{"formula": "Ga2ZnV", "sg": "I-4m2", "case": "+1.2% uniaxial strain along [001]", "xc": "PET-MAD-S 1.6 (machine-learned potential)", "volume [Å3/atom]": 14.2}
{"formula": "monoclinic scandium oxide", "case": "at 1.5 GPa", "experimental value": "Sc2O3 (Ia-3) at ambient pressure: volume 11.92 Å³/atom (diffraction)", "xc": "DFT (PBEsol)", "volume [Å3/atom]": 10.8}
{"formula": "NaRb2NF6", "sg": "Fm-3m", "xc": "r2SCAN+rVV10", "volume [Å3/atom]": 13.6}
{"formula": "CrTlF6", "sg": "R-3", "case": "-0.75% biaxial strain in the (0001) plane", "xc": "DFT (PBEsol)", "volume [Å3/atom]": 13.3}